Computed values

| compound | space group | case | theory | atomic volume [A^3/atom] | observed |
|---|---|---|---|---|---|
| monoclinic Ca2 Ga1 Pt2 | C2/c | - | r²SCAN | 21.1 | - |
| Fe3IrN | Pm-3m | - | GGA-PBE | 11.2 | - |
| trigonal Sb1 Sn1 Te1 | P-3m1 | - | r²SCAN | 35.0 | - |
| hexagonal Ba1 S1 | P63/mmc | - | r²SCAN | 33.0 | Ba1 S1 (Fm-3m): volume 32.58 Å³/atom (diffraction) |
| tetragonal Ho1 I1 O1 | P4/nmm | - | r²SCAN+D4 | 23.5 | - |
| Ti3O5 | Immm | - | r²SCAN+rVV10 | 10.6 | Ti3O5 (Cmcm): volume 10.77 Å³/atom (diffraction) |
| antiperovskite Li3HSe | - | - | r²SCAN+rVV10 | 12.1 | - |
| monoclinic Na1 O6 Sc1 Si2 | C2/c | - | r²SCAN | 11.4 | volume 11.38 Å³/atom (298 K, diffraction) |
| BiTe2 | P-3m1 | - | vdW-DF3-opt2 | 33.9 | - |
| tetragonal F6 K2 Li1 Tl1 | I4/m | - | r²SCAN | 14.5 | - |
| hexagonal Rh5 Y1 | P6/mmm | - | r²SCAN | 16.7 | volume 16.38 Å³/atom (diffraction) |
| orthorhombic O16 Ra8 Sn3 Zr1 | Immm | NSP calculation | r²SCAN | 17.5 | - |